formula, symmetry, system, theory, remark, formation enthalpy [eV per atom], experiment
beta-tungstia, "Pbcn, orthorhombic", -, HSE06 hybrid DFT, -, -2.12, "WO3 (P21/c): formation enthalpy = -842.9 kJ/mol, or -2.184 eV/atom"
bismuth orthoniobate, "I4_1/a, tetragonal", -, MACE-MPA-0 (machine-learned potential), -, -2.23, -
TiPt3Se8, "P2/m, monoclinic", -, rev-vdW-DF2, -, -0.52, -
Y5Te, P4/mmm, -, PET-OMat-S (machine-learned potential), -, -0.37, -
Nb2CSe2, "P-3m1, trigonal", "freestanding sheet, 1 ML", DFT-LDA, doubtful: it includes the strain energy of another functional's geometry, -0.83, -
MnCr2WO8, Cmmm, -, r2SCAN meta-GGA, not the ground state, -2.25, -
strontium magnesium diphosphate, "C2, monoclinic", -, r2SCAN meta-GGA, -, -2.90, -
Mg2HfZr3In2, "Fmmm, orthorhombic", -, DFT (PBEsol), -, -0.19, -
Pt3Te2, R32, -, PET-MAD-S 1.6 (machine-learned potential), -, -0.25, -
Bi3Se4, "R-3m, rhombohedral", "freestanding sheet, 1 ML", rev-vdW-DF2, -, -0.27, -
BaIrO5, P-1, -, DFT (PBEsol), -, -1.26, -
Ca2SiTe2Se2, "Cmmm, orthorhombic", -, HSE06 hybrid DFT, doubtful: it includes the strain energy of another functional's geometry, -1.01, -